Simulation summary

Within PET-OMat-S (machine-learned potential), CoMnLi₂As₂(001) surface in P4̄m2 (18.7 Å film) is found to have a specific surface energy of 0.29 J m-2.
Within DFT-r2SCAN, a substitutional Sb impurity at the S site (SbS) in CrCsS₂ in R3̄m (1 in 14) is found to have a length of lattice vector a of 3.772 Å and a change in average atomic volume of 3.079 %.
The (11-20) surface of ferroelectric LiTaO3 in R3c (7.6 Å film) was studied in DFT (LDA), where its ionisation energy equals 7.29 eV.
Within AM05, a substitutional N impurity at the O site (NO) (next to 2 Hf and 1 Sn) in SnHfO₄ in I4₁md (6.25% N) is found to have a total spin magnetic moment of the cell of 1 μB and a largest atomic spin magnetic moment of 0.806 μB.
Within DFT (LDA), Bi₂Mg₂Ca(112̄0) surface in P3̄m1 (4.8 Å film) is found to have an ionisation energy of 4.77 eV.
BeTe in F4̄3m was studied in DFT (LDA), where its calculated band gap Eg equals 1.78 eV. As measured, BeTe (F-43m) has a band gap of 2.8 eV (zinc blende, 300 K, indirect, optical reflection).
Within DFT-PBEsol, InScN₂(010) surface in C2/m (6.5 Å film) is found to have an ionisation energy of 4.40 eV.
Within rSCAN, C substituting for N (site 3 of 4) in Ti2NbN3 in Pmmm (16.7% C) is found to have an average DOS within approximately ±0.4 eV of the Fermi level of 0.402 states/eV per atom.
A nanosheet of SnCuO₂ in P4mm (1 layer) was studied in DFT (LDA), where its formation energy from the elements equals -0.92 eV/atom.
A sheet of SnTaVS6 in P312 (1 layer) was studied in PBE+D3(BJ), where its average nearest-neighbor distance equals 2.439 Å, its thickness between the outermost atoms equals 2.874 Å and its length of lattice vector a equals 6.086 Å.
SnZnAsP in Cc was studied in DFT-r2SCAN, where its volume equals 23.9 Å³ per atom.
Within DFT-PBE, Ga₂PSb(112̄0) surface in R3̄m (3.7 Å film) is found to have an E_vac − EF of 4.84 eV.
A nanosheet of Bi₅SbTe₉ in Cm (2 layers) was studied in rVV10, where its ionisation energy equals 5.18 eV.
Within MACE-MPA-0 (machine-learned potential), a neutral S-site vacancy (VS) in NaLuSSe in I4₁md (32-atom cell, from the pure elements) is found to have a ΔEf of 4.34 eV.
Within MACE-MPA-0 (machine-learned potential), the (110) surface of IrCoAl2 in Fm-3m (16.5 Å film) is found to have a specific surface energy of 1.94 J m-2.
The (100) surface of orthorhombic NiGe in Pnma (8.0 Å film) was studied in WC (remark: doubtful: it includes the strain energy of another functional's geometry), where its specific surface energy equals 2.08 J m-2.
Sn₂Si₂GeC₃ in R3m was studied in PET-OMAD-S (machine-learned potential), where its second-order elastic constant C11 equals 232.9 GPa, its second-order elastic constant C12 equals 80.10 GPa, its second-order elastic constant C13 equals 24.25 GPa, its second-order elastic constant C33 equals 136.8 GPa, its second-order elastic constant C44 equals -66.17 GPa and its maximum zone-centre phonon frequency ω_max of the modelled cell equals 811.5 cm⁻¹.
Within DFT-PBEsol, GeSi₂N₄(010) surface in P2₁/m (7.4 Å film) is found to have an average nearest-neighbor distance of 1.708 Å, a distance between the top and bottom atomic planes of the slab of 6.518 Å and a shortest interatomic distance d_min of 1.610 Å.
Within DFT-PBEsol, a film, in (0001) orientation, of K (about 8 Å thick, with Rb for the outermost K) is found to have an average DOS within approximately ±0.2 eV of the Fermi level of 0.768 states/eV per atom.
Nb₂HfCN₂(001) surface in Immm (18.8 Å film) was studied in DFT-PBE, where its E_vac − EF equals 3.26 eV.
ZnCu in R3̄m was studied in MACE-MPA-0 (machine-learned potential), where its volume equals 13.1 Å³ per atom. As measured, ZnCu (Pm-3m) has a volume of 12.77 Å³/atom (diffraction).
A nanosheet of Sb₂Te₂Se was studied in PBE+D3 (remark: doubtful: the cell and its end members may not have kept one structure), where its E_mix (reference: Sb₂Se₃ and Sb₂Te₃ sheets of the same type) equals -14.18 meV per atom.
Within DFT (LDA), RuCoSi₄ in P4/mmm is found to have a volume of 13.4 Å³ per atom.
Within DFT-PBEsol, neutral interstitial C (Cᵢ) in C11b Al₂Fe (27-atom cell, from the pure elements) is found to have a ΔEf of 2.47 eV.